DFT results

PBE predicts that the platinum gallium silicide PtGaSi (space group Pnma, No. 62) has a cell volume per atom of 17.1 Å3/atom. r2SCAN predicts that HfNbMo₄ intermetallic (space group P4mm, No. 99) has a cell volume per atom of 16.8 Å3/atom. r2SCAN predicts that Ru2VSi (space group Fm-3m) has a cell volume per atom of 12.8 Å3/atom. r2SCAN+rVV10 gives the barium aluminum phosphide BaAl₂P₂ (space group P6₃/mmc, No. 194) a cell volume per atom of 24.1 Å3/atom. HSE06 predicts that PbGeO₃ (space group Pm3̄m, No. 221) has a cell volume per atom of 11.3 Å3/atom. Experiment gives PbGeO3 (R-3) a volume of 17.08 Å³/atom (293 K, diffraction). PBEsol predicts that ZrS₂O₈ (space group P3̄m1, No. 164) has a cell volume per atom of 13.8 Å3/atom. In experiments on ZrS2O8 (Pnma), the volume is 11.60 Å³/atom (diffraction). r2SCAN predicts that chalcopyrite ZnSiAs2 (space group I-42d) has a cell volume per atom of 21.4 Å3/atom. PBEsol predicts that the titanium cobalt germanide TiCoGe (space group P6̄2m, No. 189) has a cell volume per atom of 13.3 Å3/atom. r2SCAN+rVV10 gives the calcium magnesium antimonide Ca₂MgSb₂ (space group P3̄m1, No. 164) a cell volume per atom of 30.3 Å3/atom. r2SCAN gives ordered Na₀.₅Li₀.₅SnSb (space group P3̄m1, No. 164) a cell volume per atom of 30.1 Å3/atom. r2SCAN gives the cadmium tin bromide Cd₂SnBr₆ (space group P3̄1m, No. 162) a cell volume per atom of 31.3 Å3/atom. r2SCAN gives the tin niobium selenide SnNbSe₂ (space group P6̄m2, No. 187) a cell volume per atom of 23.8 Å3/atom. r2SCAN gives IrSbS (space group Pmn21) a cell volume per atom of 19.4 Å3/atom. Experimentally, IrSbS (Pca21) has a volume of 18.23 Å³/atom (diffraction). r2SCAN+rVV10 predicts that the barium silver phosphide BaAg₂P₄ (space group Fddd, No. 70) has a cell volume per atom of 21.6 Å3/atom. r2SCAN gives the cesium zirconium fluoride Cs₂ZrF₆ (space group Fm3̄m, No. 225) a cell volume per atom of 21.9 Å3/atom. As measured, Cs2ZrF6 (P-3m1) has a volume of 19.81 Å³/atom (diffraction). r2SCAN predicts that the scandium rhodium antimonide ScRh₂Sb (space group I4/mmm, No. 139) has a cell volume per atom of 16.4 Å3/atom. r2SCAN gives the tungsten rhenium silicide W₂ReSi₂ (space group I4/mmm, No. 139) a cell volume per atom of 14.1 Å3/atom. r2SCAN+rVV10 gives SbAsI₃Br₃ (space group R3, No. 146) a cell volume per atom of 37.3 Å3/atom. r2SCAN+D4 predicts that BiAuBr6 (space group C2/c) has a cell volume per atom of 34.6 Å3/atom. Experiment gives BiAuBr6 (P-1) a volume of 31.30 Å³/atom (diffraction). r2SCAN gives LiPbF3 (space group P4mm) a cell volume per atom of 12.2 Å3/atom. rev-vdW-DF2 predicts that IrI3F2 (space group C2/m) has a cell volume per atom of 24.7 Å3/atom. r2SCAN gives AgBiTi2O6 (space group Cm) a cell volume per atom of 12.0 Å3/atom. r2SCAN gives Mo₂Be intermetallic (space group I4/mcm, No. 140) a cell volume per atom of 13.0 Å3/atom. r2SCAN+U gives the potassium nickel cobalt oxide KNi₂CoO₆ (space group Cmcm, No. 63) a cell volume per atom of 12.8 Å3/atom. r2SCAN predicts that LaMgIn intermetallic (space group P6̄2m, No. 189) has a cell volume per atom of 28.7 Å3/atom. r2SCAN gives BaPt₃Al₂ intermetallic (space group P6/mmm, No. 191) a cell volume per atom of 19.0 Å3/atom. r2SCAN predicts that the calcium platinum oxide Ca₂PtO₄ (space group Cmmm, No. 65) has a cell volume per atom of 14.4 Å3/atom. r2SCAN gives Nb₂Ti₃Si₃C (space group P6₃/mcm, No. 193) a cell volume per atom of 14.3 Å3/atom. r2SCAN gives the strontium lanthanum platinum antimonide SrLaPt₂Sb₂ (space group Imm2, No. 44) a cell volume per atom of 26.3 Å3/atom. HSE06 gives MgLaGeH (space group P6̄m2, No. 187) a cell volume per atom of 18.8 Å3/atom. r2SCAN+rVV10 predicts that Tl2SrSe2 (space group R-3m) has a cell volume per atom of 31.4 Å3/atom. r2SCAN predicts that the ruthenium rhodium phosphide RuRhP₂ (space group P2₁/m, No. 11) has a cell volume per atom of 13.8 Å3/atom.